* InMg14Sb (space group P-6m2): DFT (PBE) volume 23.0 Å³ per atom
* Nb2CAl (space group R-3m): DFT (PBE) calculated band gap Eg 0.00 eV [lab value: Nb2CAl (MAX phase, P63/mmc): band gap = 0 eV (a metal, no gap)]
* NbTaN2 (space group Ama2), (100) in-plane biaxial strain of -1.6%: MACE-MPA-0 (machine-learned potential) volume 10.7 Å³ per atom
* AlInPt6 (space group P4/mmm), under an applied pressure of 1.5 GPa: r2SCAN meta-GGA mean density of states in a window of roughly ±0.2 eV centred on EF 0.681 states/eV per atom
* Ge3Sn3N8 (space group P-6): PET-OMat-S (machine-learned potential) volume 14.7 Å³ per atom
* SmCo3P7 (space group R-3c): DFT (PBE) volume 15.4 Å³ per atom
* MoVS4 (space group P-6m2), at 1.5 GPa: rev-vdW-DF2 relative volume change -2.998 %
* Ge2N2O (space group Cmc21): DFT (PBEsol) unit-cell edge length a 9.344 Å, b-axis length 5.783 Å, c-axis lattice parameter 5.127 Å, theoretical density 4.538 g/cm³, avg. NN distance rNN 1.790 Å [lab value: a = 9.312, b = 5.755, c = 5.105 Å (time-of-flight neutron diffraction, on the paper's own axes)]
* TeMoSe6 (space group P4/mmm): PET-MAD-S 1.6 (machine-learned potential) volume 34.3 Å³ per atom
* CuZnTe2 (space group P4/mmm): HSE06 hybrid DFT calculated band gap Eg 0.00 eV
* BiCuS2 (space group R-3m): DFT (PBEsol) enthalpy of formation -0.22 eV per atom [lab value: BiCuS2 (Pnma): formation enthalpy = -138.2 kJ/mol (298 K, EMF)]
* In2ZnSe4 (space group Aem2): PET-OMAD-S+D3(BJ) (machine-learned potential) B0 40 GPa
* MoW2O9 (space group Cmmm), (001) in-plane biaxial strain of +2.4%: HSE06@PBE calculated direct band gap 2.409 eV
* Ti2SrBaO6 (space group Cm), (001) in-plane biaxial strain of +3%: MACE-MPA-0 (machine-learned potential) volume 13.3 Å³ per atom
* WTaTi (space group Imma), -2.4% uniaxial strain parallel to [001]: DFT (PBEsol) unit-cell edge length a 5.188 Å, b-axis length 5.318 Å, c-axis lattice parameter 7.187 Å, theoretical density 13.82 g/cm³, avg. NN distance rNN 2.719 Å, minimum first-shell distance around Ta 2.988 Å
* GeSiO4 (space group Cmmm), -1.6% uniaxial strain parallel to [100]: rigid-ion Morse (force field) volume 8.8 Å³ per atom
* HfErC4 (space group Pmmm): DFT (PBEsol) net magnetic moment μ 0.40 μB per atom
* Al2GaNi2 (space group P3m1), +3% shear deformation between [11-20] and [0001]: rSCAN mean density of states in a window of roughly ±0.2 eV centred on EF 0.248 states/eV per atom
* SnSi3O8 (space group Fmm2), at 2 GPa: DFT-LDA calculated band gap Eg 3.32 eV
* orthorhombic PbF2, (010) in-plane biaxial strain of +1%: r2SCAN meta-GGA (remark: without LO-TO splitting) maximum zone-center phonon frequency (no LO-TO splitting) 356 cm⁻¹ [lab value: unstrained PbF2 (Fm-3m): highest zone-centre phonon = 257 cm⁻¹ (300 K, Raman scattering)]
* AgMo (space group Cmmm): DFT-LDA volume 15.5 Å³ per atom
* AlGaSb2 (space group R3m), (0001) in-plane biaxial strain of +1%: HSE06@PBE calculated direct band gap 0.630 eV
* TiN (space group Fm-3m), fixed ScN cell: PET-OMat-S (machine-learned potential) B0 132 GPa [lab value: unstrained TiN (rock-salt, Fm-3m): bulk modulus = 318 GPa]
* IrRuGeSi (space group P21): r2SCAN meta-GGA mean density of states in a window of roughly ±0.2 eV centred on EF 0.663 states/eV per atom